formula & symmetry & system & observed & functional & remark & result \\
\hline
double perovskite Cs$_2$NaFeCl$_6$ & - & - & ordered moment = 3.4 μB (for Fe, 1.5 K, neutron powder diffraction) & HSE06+D3 & - & spin moment of Fe 4.12 μB \\
K2ZnSn2Se6 & P4/ncc & - & volume = 29.55 Å³/atom (293 K, diffraction) & PBE0 & - & volume 31.6 Å³ per atom \\
NaCl-type GdN & - & - & a = 4.998 Å (rocksalt) & DFT (PBE) & - & lattice constant a 4.987 Å \\
NaSi$_3$BO$_8$ & P$\bar{1}$ & - & - & rev-vdW-DF2 & - & isotropic shear modulus 47.4 GPa; isotropic Young's modulus 117 GPa; isotropic Poisson's ratio 0.235; elastic constant C11 213 GPa; elastic constant C12 13.5 GPa; elastic constant C13 48.7 GPa \\
rutile FeF$_2$ & P4$_2$/mnm & - & a = 4.694 Å & optB86b-vdW & - & lattice constant a 4.663 Å; lattice constant c 3.342 Å \\
B2 NiGa & - & - & a = 2.886 Å (B2) & revTPSS & - & lattice constant a 2.868 Å \\
Pr2Te4O11 & C2/c & - & - & DFT (PBE) & - & energy of formation -1.77 eV per atom \\
PbCl2-type ThS$_2$ & - & - & a = 7.263, b = 4.267, c = 8.617 Å (diffraction, on the paper's own axes) & OFR2 & - & lattice constant a 7.222 Å; lattice constant b 4.252 Å; lattice constant c 8.585 Å \\
Sr$_2$SnSe$_5$ & P2$_1$2$_1$2 & - & - & PBE0 & - & energy of formation -1.32 eV per atom \\
L12 ThRh$_3$ & - & - & volume = 17.73 Å³/atom (diffraction) & AM05 & - & volume 16.8 Å³ per atom \\
L12 CoPt$_3$ & - & - & - & PBE+D3 & - & energy of formation -0.05 eV per atom \\
cohenite (Fe$_3$C) & - & - & volume = 9.67 Å³/atom (100 K, diffraction) & optB88-vdW & - & volume 9.4 Å³ per atom \\
tistarite (Ti$_2$O$_3$) & - & - & - & r²SCAN0 & - & spin moment of Ti 0.68 μB \\
ferruccite (NaBF4) & Cmcm & - & formation enthalpy = -1844.7 kJ/mol (298 K) & r2SCAN meta-GGA & - & energy of formation -3.18 eV per atom \\
zinc blende CuCl & - & on the r2SCAN structure & band gap = 3.3 eV (at the zone centre) & DD-r²SCANH with spin-orbit coupling & - & calculated least direct gap 3.05 eV \\
SrHI3O9 & P21/c & on the r2SCAN structure & - & r²SCANh & - & calculated least direct gap 4.45 eV \\
ceria (CeO$_2$) & Fm$\bar{3}$m & - & volume = 13.20 Å³/atom (diffraction) & r2SCAN meta-GGA & - & volume 13.4 Å³ per atom \\
CrF$_2$ & P2$_1$/c & - & ordered moment = 3.96 μB (for Cr, 4.2 K) & DFT (PBE) & - & spin moment of Cr 3.00 μB \\
beta-FeSO$_4$ & - & - & a = 8.704, b = 6.801, c = 4.787 Å (293 K, diffraction, on the paper's own axes) & r²SCAN+D3 & D3 may have made this false & lattice constant a 8.701 Å; lattice constant b 6.733 Å; lattice constant c 4.770 Å \\
CePt & Cmcm & - & a = 3.884, b = 10.845, c = 4.516 Å (diffraction, on the paper's own axes) & PBE0 & - & lattice constant a 3.914 Å; lattice constant b 11.253 Å; lattice constant c 4.474 Å \\
antifluorite Li2Te & Fm-3m & - & formation enthalpy = -85 kcal/mol, or -1.23 eV/atom (298 K) & rVV10 & - & energy of formation -1.05 eV per atom \\
In & I4/mmm & - & longitudinal speed of sound = 2.56 km/s (polycrystal, 293 K), transverse speed of sound = 0.74 km/s (293 K), Debye temperature = 109 K (tetragonal) & AM05 & - & longitudinal speed of sound 2.73 km/s; transverse speed of sound 1.09 km/s; Debye temperature 122 K \\
K$_4$Nb$_2$S$_{11}$ & Pca2$_1$ & on the r2SCAN+rVV10 structure & - & HISS & - & calculated band gap 2.68 eV \\
hexagonal MnPtGa & P63/mmc & - & saturation moment per atom = 1.1 μB (single crystal, 2 K, SQUID-VSM magnetometry) & HSE06 hybrid DFT & - & net moment 1.46 μB per atom \\